DFT results

PET-OMat-S (machine-learned potential) gives tin carbide (SnC) (P-4m2, #115) a volume of 18 Å³ per atom.

PET-OMAD-S (machine-learned potential) predicts that ThCr2Si2-type BaPd₂As₂ (under 1.5 GPa) (remark: without LO-TO splitting) has a top optical phonon of 184 cm⁻¹.

PBEsol predicts that MnGa₂SbO₈ (Cmmm, #65) (under 10 GPa) has a density of states within about 0.4 eV of the Fermi level of 0.227 states/eV per atom, a spin polarisation near the Fermi level of 77.97 % and a largest spin moment on one atom of 1.885 μB.

PET-OMat-S (machine-learned potential) gives Pd₂AsTe₃ (P-3m1, #164) a lowest optical phonon at the zone centre (negative if imaginary) of 51.20 cm⁻¹.

PBEsol+D3(BJ) gives CdGeTeO₆ (P-31m, #162) a density of states within about 0.4 eV of the Fermi level of 0.546 states/eV per atom.

LDA gives UHg₂ intermetallic (P6/mmm, #191) (+3.6% (0001) biaxial strain) a net moment of 1.0 μB per atom.

r2SCAN gives Ca₂Au₄AgSn₃ intermetallic (P-4m2, #115) (using the Sr₂Au₄AgSn₃ cell parameters) a density of states within about 0.2 eV of the Fermi level of 0.336 states/eV per atom.

r2SCAN predicts that strontium oxide (SrO₂) (C2/c, #15) (sheared by +2.25% between the [010] and [001] axes) has an energy relative to the unstrained cell of 0.777 meV/atom and a shear stress of 0.718 GPa.

PBEsol+DMFT predicts that SrMoO3 (Imma) (+1.5% uniaxial strain along [001], other dimensions held) has a largest lasting moment of a d shell in the paramagnet of 0.484 μB, a largest instantaneous moment of a d shell of 1.762 μB and a mass enhancement of the quasiparticles of 1.498.

PBEsol gives niobium indium oxide (Nb₃InO₉) (P6mm, #183) (using the W₃InO₉ cell parameters) a density of states within about 0.4 eV of the Fermi level of 0.467 states/eV per atom.

r2SCAN predicts that NiGaF5 (Immm) has a volume of 12 Å³ per atom.

r²SCAN+SOC gives CuTa₂W₅ intermetallic (Pm, #6) (using the TiTa₂W₅ cell parameters) a density of states within about 0.2 eV of the Fermi level of 0.564 states/eV per atom.

SCAN predicts that titanium copper boride (TiCuB) (P-3m1, #164) (remark: doubtful: the average over energy may be far from the value at the Fermi level itself, and can even change the other way) has a density of states within about 0.2 eV of the Fermi level of 0.423 states/eV per atom.

r2SCAN predicts that indium gallium arsenide (InGaAs₂) (R-3m, #166) has a density of states within about 0.2 eV of the Fermi level of 0.533 states/eV per atom and a mean Fermi velocity of 7.635 10⁵ m/s.

PBEsol gives VFe (P4/nmm) a volume of 12 Å³ per atom. Experimentally, VFe (Pm-3m) has a volume of 12.32 Å³/atom (diffraction).

PBEsol gives Si₃Se₄ (C2/m, #12) an energy of formation of -0.1 eV per atom.

PET-OMat-S (machine-learned potential) predicts that In₆PAs₂Sb₃ (Cm, #8) has an energy of formation of -0.1 eV per atom.

r²SCAN+rVV10 gives Nb₂FeNi₉ intermetallic (P4/mmm, #123) a density of states within about 0.4 eV of the Fermi level of 1.037 states/eV per atom, a spin polarisation near the Fermi level of -15.70 % and a largest spin moment on one atom of 3.317 μB.

r2SCAN gives GaAlSb2 (Cm) an energy of formation of -0.2 eV per atom.

PBEsol predicts that Ba₅Sb₂OTe (P4/mmm, #123) has a bulk modulus of 36 GPa.

optB88-vdW predicts that titanium palladium nickel germanide (Ti₂Pd₃NiGe₃) (Amm2, #38) (-1.5% (001) biaxial strain) has a density of states within about 0.2 eV of the Fermi level of 0.930 states/eV per atom.

PBEsol gives Ti₄NiRh intermetallic (P4/mmm, #123) (-3% (001) biaxial strain, out-of-plane dimension fixed) an energy relative to the unstrained cell of 36.03 meV/atom and a mean in-plane stress, positive in tension of -13.25 GPa.

revTPSS predicts that calcium lead selenide (Ca₃PbSe₄) (I4/mmm, #139) (remark: doubtful: it includes the strain energy of another functional's geometry) has an energy relative to the P4/mmm order of -0.316 meV/atom.

PBEsol predicts that niobium lead carbide (Nb₃PbC) (Cmcm, #63) (using the Nb₃SnC cell parameters) has a density of states within about 0.2 eV of the Fermi level of 0.636 states/eV per atom.

rVV10 gives TaMnSe5 (P21/m) (+0.75% uniaxial strain along [010]) (remark: not the ground state) a density of states within about 0.4 eV of the Fermi level of 0.404 states/eV per atom, a spin polarisation near the Fermi level of 22.95 %, a largest spin moment on one atom of 3.444 μB, an energy relative to the unstrained cell of 0.422 meV/atom and a uniaxial stress, positive in tension of 0.805 GPa.

PBEsol gives Ge₅SiC₄ (Imm2, #44) a density of states within about 0.2 eV of the Fermi level of 0.272 states/eV per atom.

PET-OMAD-S (machine-learned potential) predicts that Mg₄IrPtAl₂ intermetallic (P-6m2, #187) has a volume of 17 Å³ per atom.

r²SCAN+D3(BJ) gives 413 MAX phase Ti₄AlN₃ (+1% (10-10) biaxial strain) an energy relative to the unstrained cell of 3.169 meV/atom and a mean in-plane stress, positive in tension of 4.545 GPa.

SCAN+rVV10 predicts that TlNbF8 (Amm2) has an energy of formation of -2.8 eV per atom.

PBEsol+DMFT predicts that copper cobalt germanide (CuCo₅Ge₃) (P6₃/mcm, #193) has a largest lasting moment of a d shell in the paramagnet of 0.402 μB, a largest instantaneous moment of a d shell of 1.451 μB and a mass enhancement of the quasiparticles of 1.627.

PBEsol gives cesium manganese antimonide (CsMnSb) (P4/nmm, #129) (using the RbMnSb cell parameters) a mean distance to the nearest neighbour of 3.009 Å and a mean distance from the Cs site to its 18 nearest neighbours of 4.041 Å.

PBEsol gives Cu₂Ga₂Sn intermetallic (P-3m1, #164) (using the Rh₂Ga₂Sn cell parameters) a density of states within about 0.2 eV of the Fermi level of 0.344 states/eV per atom.